{"formula": "Mo2WNbSe8", "sg": "Imm2", "case": "biaxially strained by -1.5% in the (010) plane", "xc": "GFN1-xTB (tight binding)", "density of states within about 0.4 eV of the Fermi level [states/eV per atom]": 0.329}
{"formula": "GeSiO4", "sg": "Cmmm", "case": "on the lattice of HfSiO4", "xc": "DFT (PBE)", "mean distance to the nearest neighbour [Å]": 1.912, "mean distance from the Ge site to its 6 nearest neighbours [Å]": 2.004}
{"formula": "WNbO5", "sg": "Amm2", "case": "biaxially strained by -1.2% in the (001) plane", "xc": "DFT (PBE)", "volume [Å³ per atom]": 13.5}
{"formula": "CuPt-ordered InP0.5As0.5", "xc": "B3LYP", "calculated smallest direct gap [eV]": 1.046}
{"formula": "Cd4SSe3", "sg": "P3m1", "xc": "r²SCANh", "calculated band gap [eV]": 1.69}
{"formula": "B2NP", "sg": "R3m", "xc": "optB88-vdW", "hole mass (harmonic mean over directions) [m_e]": 0.323, "shear modulus (Hill average) [GPa]": 183.0, "Young's modulus (Hill average) [GPa]": 425.7, "elastic constant C11 [GPa]": 423.2, "elastic constant C12 [GPa]": 103.0}
{"formula": "Na4Fe3ZnF12", "sg": "Im-3m", "xc": "r2SCAN meta-GGA", "magnetic moment [μB per atom]": 0.60}
{"formula": "ordered LiTa0.5Nb0.5O3", "sg": "Pmm2", "xc": "HSE06@PBE", "calculated band gap [eV]": 3.83}
{"formula": "RbO3Cl", "sg": "R3m", "case": "under uniaxial strain of +1.6% in the [1-100] direction", "xc": "GW (G0W0@PBE)", "calculated band gap [eV]": 8.47}
{"formula": "YSc6InN8", "sg": "C2/m", "case": "at 12 GPa", "xc": "DFT (PBE)", "calculated band gap [eV]": 0.37}
{"formula": "NaGdSSe", "sg": "R3m", "xc": "DFT (PBEsol)", "lattice constant a [Å]": 4.054, "lattice constant c [Å]": 20.19, "density [g/cm³]": 5.049, "mean distance to the nearest neighbour [Å]": 2.829, "shortest distance from Na to its first shell of neighbours [Å]": 2.944, "longest distance from Na to its first shell of neighbours [Å]": 2.980}
{"formula": "InGa2Al3P6", "sg": "Pm", "case": "+1% biaxial strain in the (010) plane", "xc": "GFN1-xTB (tight binding)", "volume [Å³ per atom]": 22.7}
{"formula": "Al2FeLa3O9", "sg": "P4/mmm", "xc": "DFT (PBEsol)", "density of states within about 0.4 eV of the Fermi level [states/eV per atom]": 0.186, "spin polarisation near the Fermi level [%]": -58.66, "largest spin moment on one atom [μB]": 2.220}
{"formula": "PtCoFe2", "sg": "P2/m", "xc": "r2SCAN meta-GGA", "magnetic moment [μB per atom]": 2.03}
{"formula": "Al3As2Sb", "sg": "Imm2", "xc": "DFT (PBE)", "bulk modulus [GPa]": 60}
{"formula": "Sn2Cu3Au3", "sg": "P-6m2", "case": "biaxially strained by +2% in the (0001) plane", "xc": "r2SCAN meta-GGA", "density of states within about 0.2 eV of the Fermi level [states/eV per atom]": 0.266, "mean in-plane stress, positive in tension [GPa]": 1.444}
{"formula": "AgS", "sg": "C2/c", "case": "-0.8% biaxial strain in the (001) plane", "xc": "DFT (PBEsol)", "calculated band gap [eV]": 0.00}
{"formula": "KCO2", "sg": "Pbam", "case": "[010]–[001] shear strain: +4.5%", "xc": "HSE06 hybrid DFT", "calculated band gap [eV]": 4.49}
{"formula": "M'-yttrium orthotantalate", "sg": "P2/c", "xc": "DFT (PBE)", "hole mass (harmonic mean over directions) [m_e]": 2.086}
{"formula": "CaZn3O4", "sg": "I-42m", "case": "+1% uniaxial strain along [100], other dimensions held", "xc": "DFT (PBEsol)", "hole mass (harmonic mean over directions) [m_e]": 1.042, "energy relative to the unstrained cell [meV/atom]": 0.477, "uniaxial stress, positive in tension [GPa]": 1.515}
{"formula": "TiW3Se6Te2", "sg": "Pmm2", "xc": "DFT (PBE)", "calculated band gap [eV]": 0.00}
{"formula": "ZrO2", "sg": "P42/nmc", "case": "+3% uniaxial strain along [110], other dimensions held", "xc": "DFT (PBEsol)", "remark": "doubtful", "hole mass (harmonic mean over directions) [m_e]": 1.364}
{"formula": "GeSi5N8", "sg": "R-3m", "xc": "DFT (PBEsol)", "lowest optical phonon at the zone centre (negative if imaginary) [cm⁻¹]": 219.9, "mean electronic relative permittivity": 5.576, "long-wavelength refractive index (mean over directions)": 2.361, "birefringence (extraordinary less ordinary index)": 0.025}
{"formula": "Ni6PtCoSi4", "sg": "Pm", "case": "under uniaxial strain of -0.8% in the [010] direction", "xc": "DFT (PBE)", "longest distance from Co to its first shell of neighbours [Å]": 2.832, "mean transverse strain [%]": 0.371}
{"formula": "TiS2 (titanium(IV) sulfide)", "sg": "P-3m1", "xc": "DFT-LDA", "lowest optical phonon at the zone centre (negative if imaginary) [cm⁻¹]": 186.9}
{"formula": "AuCu3-type Sn3Th", "sg": "Pm-3m", "case": "biaxially strained by -3% in the (001) plane", "xc": "DFT (PBEsol)", "lowest optical phonon at the zone centre (negative if imaginary) [cm⁻¹]": 73.02}
{"formula": "HfC (hafnium monocarbide)", "sg": "P63mc", "xc": "PET-MAD-S 1.6 (machine-learned potential)", "remark": "doubtful: the cell is unstable against strain in DFT", "bulk modulus [GPa]": 154, "measured": "HfC (Fm-3m): bulk modulus 241 GPa (298 K)"}
{"formula": "HfTi3O8", "sg": "P2", "case": "+1% uniaxial strain along [001]", "xc": "revPBE", "calculated smallest direct gap [eV]": 2.720}
{"formula": "ordered Cd0.75Zn0.25Se0.5Te0.5", "sg": "P3m1", "case": "under uniaxial strain of -1.5% in the [0001] direction", "xc": "SevenNet-0 (machine-learned potential)", "energy relative to the unstrained cell [meV/atom]": 0.978, "uniaxial stress, positive in tension [GPa]": -0.651}
{"formula": "Ni3Pt3Fe2", "sg": "P4mm", "case": "biaxially strained by -1% in the (001) plane", "xc": "EAM (force field)", "volume [Å³ per atom]": 12.2}
{"formula": "Heusler TiFe2Sn", "sg": "Fm-3m", "case": "-1% biaxial strain in the (001) plane", "xc": "CHGNet 0.3.0 (machine-learned potential)", "volume [Å³ per atom]": 13.8, "measured": "unstrained TiFe2Sn (Fm-3m): volume 13.96 Å³/atom (diffraction)"}
{"formula": "LiC", "sg": "Immm", "case": "biaxially strained by -1.5% in the (100) plane", "xc": "DFT-LDA", "energy relative to the unstrained cell [meV/atom]": 2.471, "mean in-plane stress, positive in tension [GPa]": -2.389}